vdW-DF-C09 run on Na2 Nb1 O6 Ta1 (space group R3, No. 146) finished: calculated band gap = 2.5 eV
HSE06@PBE run on Ge1 N2 O1 Si1 (space group P2₁, No. 4), +2% [010] uniaxial strain, lateral dimensions fixed finished: calculated band gap = 5.1 eV
DFT (PBEsol) run on Ag1 H1 S1 Sr1 (space group P4/nmm, No. 129) finished: calculated band gap = 1.3 eV
WC run on In4Al4NP7 (space group Cm) finished: calculated band gap = 0.0 eV
DFT (PBEsol) run on Hf1 Si4 Ta3 (space group Pmma, No. 51), at p = 6 GPa finished: calculated band gap = 0.0 eV
HSE06@PBE run on S2 Sn1 Zn1 (space group P-6m2, No. 187), at p = 1.5 GPa finished: calculated band gap = 0.8 eV
HSE06@PBE run on GaAl7N8 (space group P3m1), -0.75% biaxial strain in the (0001) plane finished: calculated band gap = 4.7 eV
DFT (PBE) run on Co1 Cr6 Mo1 (space group P-6m2, No. 187) finished: calculated band gap = 0.0 eV
DFT-LDA run on Mo1 S1 Se1 (space group P6₃mc, No. 186) finished: calculated band gap = 0.6 eV [experiment: Mo1 S1 Se1 (P3m1): optical gap 1.68 eV (film, 1 layer, photoluminescence)]
r2SCAN meta-GGA run on zirconium disulfide (ZrS₂), 2D sheet, uniaxial strain of -1.5% parallel to the shortest primitive vector finished: calculated band gap = 1.4 eV
PBE+D4 run on In3AlP4 (space group R3m), -1% biaxial strain in the (0001) plane finished: calculated band gap = 1.1 eV [experiment: In3AlP4 (alloy, P63mc): band gap 2.05 eV (nanostructure, 300 K, cathodoluminescence)]
HSE03 run on Ba1 Fe2 O6 Pb1 (space group P4/mmm, No. 123), -2.4% biaxial strain parallel to (001) finished: calculated band gap = 0.0 eV